Simulation summary

1. Al2 In4 N5 P1 [Cm, monoclinic]: PET-OMAD-S (machine-learned potential) lowest optical phonon frequency at Γ (imaginary shown as negative) 66.92 1/cm
2. C4 Ge4 Si7 Sn1 [P3m1, trigonal], -1.6% equibiaxial strain in (0001): PET-OMat-S (machine-learned potential) mean atomic volume 16 Å³ per atom
3. Ca4 O9 Sc1 V2 [Fmm2, orthorhombic]: PBE+U net magnetic moment μ 0.0 μB per atom
4. C1 Ge1 Si2 [R3m, rhombohedral]: r2SCAN (remark: doubtful: it includes the strain energy of another functional's geometry) heat of formation 0.4 eV per atom
5. Ag1 Cu1 Sn1 [I4/mmm, tetragonal]: PBE heat of formation 0.0 eV per atom
6. ordered Mg0.5Zn0.5O [P3m1, trigonal], +1.6% equibiaxial strain in (0001): PBE length of lattice vector a 3.353 angstrom, c 5.117 angstrom, D_calc 4.056 g/cm3, average nearest-neighbour interatomic distance 2.008 angstrom, smallest first-neighbour distance of zinc 2.016 angstrom, maximum first-shell bond length around zinc 2.021 angstrom
7. Al6Te7 [P21/m]: PBE D_calc 4.972 g/cm3, average nearest-neighbour interatomic distance 2.758 angstrom, length of lattice vector a 9.536 angstrom, b lattice parameter 4.182 angstrom, c 17.91 angstrom, ∠(a, c) of the conventional cell 99.29 degrees
8. Nb1 S1 Se1 [P3m1, trigonal]: PBE+D3(BJ) heat of formation -1.0 eV per atom
9. rock-salt AlAs [Fm-3m]: PBEsol heat of formation -0.2 eV per atom; vs measured: AlAs (cubic, F-43m): formation enthalpy -116.3 kJ/mol (298 K)
10. Cl4 Cu1 Ga1 [Cmmm, orthorhombic], pressure: 6 GPa: rev-vdW-DF2 (remark: doubtful: the gap is so narrow that the bands may be inverted) hole conductivity effective mass (directional harmonic mean) 1.942 m₀
11. silver vanadium trioxide [Fd-3m, cubic]: PBE calculated bandgap 0.6 eV
12. Mo2SiGe3 [Pm], at 15 GPa: TPSS N(E) within ~0.4 eV of E_F 0.115 states/eV per atom
13. ordered Zr0.5Ti0.5Se2 [P-4m2, tetragonal]: r2SCAN D_calc 5.513 g/cm3, average nearest-neighbour interatomic distance 2.621 angstrom, length of lattice vector a 4.547 angstrom, c 6.626 angstrom, avg. NN distance at the Se site (2 neighbors) 2.621 angstrom
14. Zn2Ge [Fm-3m]: PBEsol bulk modulus K 72 GPa
15. Al1 B3 N4 [Pmm2, orthorhombic], pressure: 4.5 GPa: PBE+D3(BJ) maximum first-shell bond length around nitrogen 1.582 angstrom, change in cell volume -9.024 %
16. Hf1 O6 Pb2 Ti1 [P4/mmm, tetragonal], pressure: 8 GPa: GLLB-SC (remark: doubtful) average electron effective mass 0.93 m₀
17. Li1 Mn2 O4 Sc1 [P4/mmm, tetragonal]: SevenNet-l3i5 (machine-learned potential) (remark: not the ground state) mean atomic volume 12 Å³ per atom
18. Mg4 Pb1 Se5 [Imm2, orthorhombic], at the lattice parameters of PbCd4Se5: LDA average nearest-neighbour interatomic distance 2.625 angstrom, avg. NN distance at the Mg site (4 neighbors) 2.605 angstrom
19. Ce2ZrO6 [P-3m1]: PBE (remark: without LO-TO splitting) highest optical phonon frequency at Γ 541 1/cm
20. ordered W0.75Mo0.25Si2 [P2/m, monoclinic], -2.4% equibiaxial strain in (010): PBEsol N(E) within ~0.4 eV of E_F 0.102 states/eV per atom, elastic strain energy 30.59 meV atom⁻¹, average in-plane stress (tensile positive) -16.22 GPa
21. Cr3 Ga1 [Pm-3n, cubic]: r2SCAN mean atomic volume 12 Å³ per atom; vs measured: volume 12.58 Å³/atom (diffraction)
22. Mo1 O12 Re3 [Im-3m, cubic]: PBEsol mean atomic volume 13 Å³ per atom
23. YV2O6 [C2]: PBE+U length of lattice vector a 10.64 angstrom, b lattice parameter 8.543 angstrom, c 5.112 angstrom, ∠(a, c) of the conventional cell 114.6 degrees
24. marcasite-type osmium diphosphide [Pnnm, orthorhombic], +2% uniaxial deformation along [100]: PBEsol (remark: without LO-TO splitting) highest optical phonon frequency at Γ 531 1/cm
25. 10H-ZnS [P63mc], started as P63mc: r2SCAN mean atomic volume 20 Å³ per atom; vs measured: volume 19.76 Å³/atom (10-layer polytype, diffraction)
26. Ag1 Au2 [P63/mmc, hexagonal]: PET-OMat-S (machine-learned potential) heat of formation 0.0 eV per atom
27. F1 Mn1 Sb1 Sr1 [P4/nmm, tetragonal], +1.5% biaxial strain parallel to (001), zero out-of-plane strain: r2SCAN net magnetic moment μ 0.0 μB per atom
28. C1 N3 Nb4 [P3m1, trigonal], P3m1-ordered, unlike-pair fraction 12%: LDA mean atomic volume 11 Å³ per atom
29. Cd1 I6 Pb2 [P3m1, trigonal]: SevenNet-l3i5+D3(BJ) (machine-learned potential) lowest optical phonon frequency at Γ (imaginary shown as negative) 10.37 1/cm
30. Ga1 In1 S2 Te1 [Imm2, orthorhombic]: PET-MAD-S 1.6 (machine-learned potential) heat of formation -0.7 eV per atom
31. Ba3 Hf2 O9 Zr1 [P4/mmm, tetragonal], -3% uniaxial deformation along [001]: LDA length of lattice vector a 4.153 angstrom, c 12.01 angstrom, D_calc 8.047 g/cm3, average nearest-neighbour interatomic distance 2.206 angstrom, smallest first-neighbour distance of oxygen 1.994 angstrom, maximum first-shell bond length around oxygen 2.076 angstrom
32. SiGe3O8 [Immm], at 6 GPa: HSE06@PBE calculated bandgap 4.5 eV